compound  symmetry  case  functional  result  experimental value
Cu3SbS4  P-43m, #215  temperature: 300, bands: hse06, doping: 19  r2SCAN's bands fitted to HSE06's (with spin-orbit coupling)  HSE06+SOC band gap of the bands used (negative for band overlap) 1.62 eV  -
antiperovskite Sc3InB  -  -  PBEsol with the coupling to phonons  Sommerfeld coefficient 21.33 mJ/(mol K²)  -
K2NiTe4  I4/m, #87  -  r2SCAN+rVV10  ρ 4.41 g cm⁻³; formation energy with respect to competing phases 94 meV per atom; E_coh 2.99 eV/atom  -
beta-P4S5  -  -  DD-r2SCANH  DD-r2SCANH minimum direct gap minus fundamental gap 0.00 eV  -
Ti2Ag2Al  I4/mmm  -  DFT-PBEsol  ρ 6.88 g cm⁻³; electronic density of states at the Fermi level N(EF) 0.23 per eV per atom  -
CsGeBr2Cl  Cmc21, #36  -  DFT-HSE06  calculated band gap 3.3 eV  -
MgTiN2  Pmmn, #59  -  DFT-r2SCAN  me* 0.45 m₀  -
NaOsAlH6  P312, #149  -  DFT-HSE06  calculated lowest direct bandgap 3.54 eV  -
La2OsI2  R-3m, #166  -  r2SCAN with spin-orbit coupling  E_inv (r2SCAN, negative for inverted bands) 0.33 eV  -
Li4(CN2)F2  R-3m, #166  -  DFT-HSE06  static k value 7  -
TlPb6S7  R-3  -  DFT-r2SCAN  α²F-weighted log-average phonon energy from r2SCAN 9.4 meV; clean-limit London penetration depth (r2SCAN) 118 nm; clean-limit coherence length (r2SCAN) 44 nm; superconducting gap variation over the Fermi surface (r2SCAN) 26 %; electron–phonon coupling constant times mean square phonon energy in r2SCAN 132 meV²  -
alpha-NaVO3  -  -  r2SCAN, of the electrons alone, at long wavelengths  n 1.779; birefringence δ 0.211  NaVO3 (β, metamunirite, Pnma): refractive index 1.78 (at 589 nm, least principal value)
Ba2Mn2Sb2O  P63/mmc, #194  -  r2SCAN+rVV10  calculated band gap 0.9 eV  band gap 0.61 eV (single crystal, transport gap)
KNbN2  I-42d, #122  -  DFT-r2SCAN  ρ 3.63 g cm⁻³; formation energy with respect to competing phases 7 meV per atom; E_coh 5.21 eV/atom  -
HBr phase III  -  -  DFT-HSE06  calculated band gap 6.0 eV  -
Ba2HfSbO6  R3m, #160  -  DFT-HSE06  calculated lowest direct bandgap 3.34 eV  -